TPSS gives perovskite rubidium manganese fluoride a largest on-site spin moment of 4.539 μ_B.
DFT-PBE gives CdMnTe2 in R3m, no. 160 (remark: not the ground state) a largest on-site spin moment of 4.165 μ_B.
Experiment gives AgCrS2 (R3m) an ordered moment of 2.66 μB (for Cr, 1.5 K, neutron powder diffraction). LDA+SOC predicts that silver chromium disulfide in R3m, no. 160 (ferromagnetic configuration) has a largest on-site spin moment of 2.644 μ_B.
PBE+U gives Ca2MnAlO5 in Ima2 a largest on-site spin moment of 3.850 μ_B.
PW91 gives BiO6Sc2Ti in R32, no. 155 a largest on-site spin moment of 0.340 μ_B.
DFT-PBEsol predicts that vanadium monosulfide in Cmcm, no. 63 (in the unit cell of VSe) has a largest on-site spin moment of 2.049 μ_B.
Experimentally, unstrained CrO2Pd (delafossite, R-3m) has an ordered moment of 2.2 μB (single crystal, for Cr, 2 K, single-crystal neutron diffraction). DFT (LDA) predicts that CrO2Pd in C2/m, no. 12 (ε_[010] = -3%, uniaxial) has a largest on-site spin moment of 2.446 μ_B.
DFT-PBEsol gives LiFeC2O6 in R32 a largest on-site spin moment of 3.978 μ_B.
DFT-r2SCAN predicts that elpasolite F6FeK2Na has a largest on-site spin moment of 4.236 μ_B.
DFT-r2SCAN gives Ag5O4V in Pmn21, no. 31 a largest on-site spin moment of 0.000 μ_B.
DFT-r2SCAN gives F5Li2Ni in C2/c, no. 15 a largest on-site spin moment of 0.910 μ_B.
PBE+U gives Ba4CrNaO6 in Cmcm, no. 63 a largest on-site spin moment of 2.840 μ_B.
DFT-PBEsol gives N2VW in R-3m, no. 166 (in the unit cell of ZrWN2) (remark: doubtful) a largest on-site spin moment of 1.405 μ_B.
DFT-HSE06 gives CrCuHfSe4 in P2/m, no. 10 (ε_[001] = +1%, uniaxial) a largest on-site spin moment of 3.112 μ_B.
PBE+U+D3(BJ) predicts that β-copper pyrophosphate in C2/m, no. 12 ((100) plane strained biaxially by -0.5%) (remark: not the ground state) has a largest on-site spin moment of 0.762 μ_B.
DFT-r2SCAN gives Na6FeB4O10 in P-1 a largest on-site spin moment of 3.660 μ_B.
Experimentally, CaMnO3 (Pnma) has an ordered moment of 2.6 μB (for Mn). DFT-r2SCAN gives calcium manganite in R-3, no. 148 a largest on-site spin moment of 2.789 μ_B.
DFT-PBE predicts that ZrCo6Ge6 in P6/mmm has a largest on-site spin moment of 0.000 μ_B.
DFT-PBE gives F4KNaNi in Fmm2, no. 42 ((110) plane strained biaxially by -1%) a largest on-site spin moment of 1.582 μ_B, an E_strain of 1.041 meV atom⁻¹ and an average in-plane normal stress (+ tensile, − compressive) of -0.843 GPa.
PBE+U gives Mn2O6PSb in Cmcm, no. 63 a largest on-site spin moment of 4.620 μ_B.
DFT-PBE predicts that LaNi2Si6Y3 in P6/mmm, no. 191 has a largest on-site spin moment of 0.000 μ_B.
PBE+U gives CoNaO4Ta in P4322, no. 95 a largest on-site spin moment of 2.720 μ_B.
DFT-PBE predicts that CdMnSeTe in R3m, no. 160 (ferromagnetic (10-10) planes stacked antiferromagnetically) has a largest on-site spin moment of 4.695 μ_B.
PBE+U gives Gd3Rh4Ru in Cmcm, no. 63 a largest on-site spin moment of 6.910 μ_B.